Calculated properties

NaReO4 (sodium rhenate(VII)) (I4_1/a, #88), (001) face, d_slab = 8.7 Å by r2SCAN meta-GGA -> average nearest-neighbor distance ⟨dNN⟩ 1.863 Å, extent of the slab's atomic coordinates along the surface normal 7.816 Å, minimum atomic pair distance r_min 1.731 Å
(110) cubic tantalum(IV) carbide surface, d_slab = 7.8 Å by r2SCAN+D3(BJ) -> specific surface energy 3.97 J/m² [experiment: TaC (phase not stated): mean surface energy 1.29 J/m² (1373 K)]
(111) Cs2GeI6 surface (Fm-3m, #225), d_slab = 6.5 Å by r2SCAN meta-GGA -> conduction band minimum below the vacuum level 5.64 eV
Nb5Se4 (I4/m, #87) by optB88-vdW -> mean density of states in a window of roughly ±0.4 eV centred on EF 0.537 states/eV per atom
C15 HfZn2 (Fd-3m, #227) by r2SCAN meta-GGA -> lattice parameter a 7.282 Å [experiment: a = 7.32 Å (experimental value quoted from Drašner and Blažina)]
(0001) InAu3O2 surface (R-3m, #166), d_slab = 10.1 Å by GGA-PBEsol -> specific surface energy 0.16 J/m²
PbSiGeC (I2_12_12_1, #24) by MACE-MPA-0 (machine-learned potential) -> Hill-averaged shear modulus GH 21.45 GPa, E_VRH 58.27 GPa, maximum zone-centre phonon frequency ω_max of the modelled cell 617.6 1/cm, mixing energy relative to PbSiGe2 and PbSiC2 in the P-4m2 structure 43.37 meV/atom
Y2ScInN4 (I-4m2), Si substituting for N (next to 1 In, 2 Sc and 3 Y), 1 in 16 by DFT-LDA (remark: doubtful) -> total spin magnetic moment of the cell 0.364 μB, maximum spin magnetic moment on a single atom 0.143 μB